Within r²SCAN, NaSrHfSbO₆ (space group F4̄3m, No. 216) is found to have a shear modulus of 108 GPa and a Young's modulus (Y) of 270 GPa.
LiAs (space group P21/c) was studied in r²SCAN, where its net magnetic moment μ equals 0.00 μ_B/atom.
Within BEEF-vdW, TaRu₇ (space group P6̄m2, No. 187) is found to have a mean atomic volume of 14.4 Å^3/atom.
Within the study of adsorption in HSE06+D4 (starting from r2SCAN's structures), the (201) surface of Nb2CuSi2 (space group P4/mbm) is found to have an adsorption energy of oxygen from HSE06 with the D4 dispersion correction of -1.151 eV.
BaAg₂SiS₄ (space group I222, No. 23) (start: r²SCAN) was studied in GW (G₀W₀@r2SCAN), where its calculated energy band gap equals 2.16 eV. Experimentally, BaAg2SiS4 (tetragonal, I-42m) has a band gap of 2.2 eV.
a (010)-oriented ZrMoMn surface (space group Cmcm, No. 63) was studied in r²SCAN, where its surface energy per unit area equals 2.28 J m⁻².
Within r²SCAN, Cu₃Pb (space group Pmmn, No. 59) is found to have a net magnetic moment μ of 0.00 μ_B/atom.
AgV₃O₈ (space group P2₁/m, No. 11) was studied in HSE06, where its lowest E_f (antisite pair) equals 2.84 eV.
a (221)-oriented Ca₃Ga₄O₉ surface (space group Cmm2, No. 35) was studied in r²SCAN, where its surface energy per unit area equals 1.33 J m⁻².
Within r²SCAN, NeY4Hf4N7 (space group R3m) (no spin) is found to have a mean atomic volume of 13.5 Å^3/atom.
PbErCuSe3 (space group Pnma) was studied in HSE06 (remark: 4f levels left out), where its calculated energy band gap equals 2.00 eV.
Within r2SCAN+D4, orthorhombic MoO₃ is found to have a frequency of the lowest-lying optic mode at the zone centre of 44 cm-1, a maximum zone-center phonon frequency with LO-TO splitting of 1063 cm-1 and a static dielectric constant perpendicular to the layers of 6.35.
Within r²SCAN, a (011̄2)-oriented Pt₄Ag surface (space group R3̄m, No. 166) is found to have a surface energy per unit area of 1.61 J m⁻².
Within r²SCAN, CuRuO₄ (space group P2₁/c, No. 14) is found to have a weighted surface energy of the Wulff shape of 0.897 J m⁻², a Wulff area fraction of the main facet family of 26 %, an equilibrium crystal shape (ECS) flatness of 1.03, an elongation of the equilibrium morphology of 1.35, a Wulff crystal sphericity of 0.92 and a formation energy ΔEf for a 5 nm crystallite of -0.773 eV per atom.
Within r²SCAN, a (110)-oriented ordered Mg₁.₅Hg₀.₅Au surface (space group P4/mmm, No. 123) is found to have a surface energy per unit area of 0.81 J m⁻².
Within r2SCAN with independent particles and HSE06's gap, at long wavelengths, LiMgAlF₆ (space group P321, No. 150) (gap: HSE06, wavelength: 589, thickness: 500) is found to have an index of refraction n(λ → ∞) at the independent-particle level of 1.38 and a long-wavelength birefringence in the independent-particle approximation of 0.006.
Within r2SCAN, from the Fermi surface, SrIr₂Al₉ (space group I4₁/amd, No. 141) is found to have an average plasma frequency of 2.65 eV.
Within r²SCAN, SrPd₆Al₄ (space group P6̄m2, No. 187) is found to have a ρ of 7.59 g cm⁻³, an E_compound − E_competing phases of 31 meV/atom, a crystal binding energy relative to isolated atoms of 4.54 eV per atom and a DOS(EF) of 0.37 per eV per atom.
Within HSEsol, Rb3HgI5 (space group I4/mcm) is found to have a calculated energy band gap of 3.00 eV.
MnTiO₃-I (ion: O, by: vacancy, directions: 1) was studied in a learned potential (on structures that it relaxed and DFT didn't), where its activation energy for oxygen migration by the vacancy mechanism along the most favourable path, from a machine-learned interatomic potential equals 0.83 eV.
LaPd₅Sn₃ (space group Cmcm, No. 63) was studied in r²SCAN, where its net magnetic moment μ equals 0.00 μ_B/atom.
Within HSE06, layered perovskite KLaTiO₄ is found to have a calculated energy band gap of 4.12 eV. Experimentally, it has a band gap of 4.09 eV (powder).
LaRh₃B₂ (space group P6/mmm, No. 191) was studied in PBEsol, where its bulk modulus K equals 218 GPa.
YFeH4 (space group Cmcm) was studied in r2SCAN+rVV10, where its mean atomic volume equals 8.1 Å^3/atom.